DFT results

[r²SCAN] RbCdIn2P3 (space group Ama2): magnetic moment per atom = 0.00 μB per atom
[r2SCAN+rVV10] rubidium bromide (space group P6_3/mmc, No. 194): mass per unit volume = 2.74 g/cm3, ΔE vs. competing phases = 94 meV atom⁻¹, energy of cohesion = 3.05 eV atom⁻¹; vs lab value: RbBr (Fm-3m): density 3.35 g/cm³ (single crystal, 300 K), cohesive energy 139.3 kcal/mol
[PBE] RhSmSe3 (space group Pnma, No. 62): mass per unit volume = 7.57 g/cm3, ΔE vs. competing phases = 16 meV atom⁻¹
[r²SCAN] ferrous molybdate (space group C2/m, No. 12): atomic volume = 10.6 Å³ per atom
[r2SCAN+rVV10] Hg2As2PI (space group C2/c): E_f = -0.13 eV atom⁻¹
[r2SCAN+rVV10] Mo3CaN6 (space group P6_3/mcm, No. 193): largest local moment = 0.19 Bohr magnetons, saturation magnetisation μ_0M_s = 0.15 T, abs((N_↑ − N_↓)/(N_↑ + N_↓)) at E_F = 61 %, energy advantage of parallel spin alignment over the best alternative arrangement = 6 meV per magnetic atom
[r2SCAN+D4] MoTeS (space group P2_1/m, No. 11): atomic volume = 22.6 Å³ per atom
[r2SCAN+U] V6Zn2CdO12 (space group C2/c, No. 15): atomic volume = 11.0 Å³ per atom
[r²SCAN] double perovskite TaLa2LiO6: atomic volume = 12.9 Å³ per atom
[r2SCAN+U] Al2VO8P (space group C2, No. 5): magnetic moment per atom = 0.00 μB per atom
[PBEsol+DMFT at 600 K] Mn3Cs2Te4 (space group Ibam, No. 72), double counting: following, kelvin: 600: relative spectral weight of the magnetic ions at the poorer edge of that gap = 21 %
[HSE06] Mg3SiTe (space group P4/nmm, No. 129): calculated minimum direct band gap = 1.31 eV
[r2SCAN+rVV10] KRe3O2N4 (space group Cm): atomic volume = 14.1 Å³ per atom
[PBEsol] Rh6Ti2B (space group Fm-3m, No. 225): atomic volume = 13.2 Å³ per atom
[vdW-DF3-opt2] brucite (MDH): E_f = -1.85 eV atom⁻¹; vs lab value: formation enthalpy -924.54 kJ/mol (298.15 K)
[r2SCAN+U fit to orders, Monte Carlo] rutile-type nickelous fluoride: antiferromagnetic ordering temperature T_N by total-energy mapping = 53 K; vs lab value: Néel temperature 73 K (on a bulk sample)
[r²SCAN] Pd2BaP2 (space group P4/mmm, No. 123): atomic volume = 20.9 Å³ per atom
[HSE06] aluminum fluoride oxide (space group Pnma, No. 62): magnetic moment per atom = 0.00 μB per atom
[r2SCAN+U] iron trichloride (space group Fddd, No. 70): atomic volume = 24.1 Å³ per atom; vs lab value: FeCl3 (R-3): volume 23.12 Å³/atom (diffraction)
[PBE] copper monoxide (space group P4_2/mmc, No. 131): calculated energy gap = 0.00 eV
[r2SCAN+rVV10] carbon (space group R-3m, No. 166): atomic volume = 9.0 Å³ per atom; vs lab value: C (Fd-3m): volume 5.67 Å³/atom (313 K, diffraction)
[HSE06] PbHSI (space group C2/m, No. 12): calculated minimum direct band gap = 2.88 eV
[PBEsol+U+V] FeBrCl (space group P2/m), element: Fe: mean U_LR = 5.58 eV, mean linear-response V (metal–ligand) = 0.07 eV, PBEsol+U+V d-orbital weight at the VBM = 11 %
[r2SCAN+rVV10] silver bismuth ditelluride (space group P3m1, No. 156): shear modulus μ = 11.8 GPa, Young's modulus (Y) = 32.7 GPa
[HSE06] scandium oxysulphide (space group P6_3/mmc, No. 194): magnetic moment per atom = 0.00 μB per atom
[HSE06] TiHfBa2O6 (space group Fm-3m, No. 225): calculated minimum direct band gap = 3.99 eV
[r²SCAN] TaLa3As5 (space group P6_3/m, No. 176), spin-unpolarized: mass per unit volume = 7.59 g/cm3, energy of cohesion = 5.13 eV atom⁻¹, N(E_F) = 0.20 per eV per atom
[r2SCAN+U] post-perovskite manganic oxide: E_f = -1.91 eV atom⁻¹; vs lab value: Mn2O3 (phase not stated): formation enthalpy -960 kJ/mol (298 K)
[r²SCAN] YPS (space group P2_1/m, No. 11), spin-unpolarized: E_f = -1.79 eV atom⁻¹
[PBE] SnRb2O2 (space group P2_12_12_1, No. 19): E_f = -1.36 eV atom⁻¹
[r²SCAN] ordered Mg1.5Hg0.5Au (space group P4/mmm, No. 123): E_f = -0.49 eV atom⁻¹
[r²SCAN] Rb3AuBr2 (space group I4/mmm): E_f = -1.41 eV atom⁻¹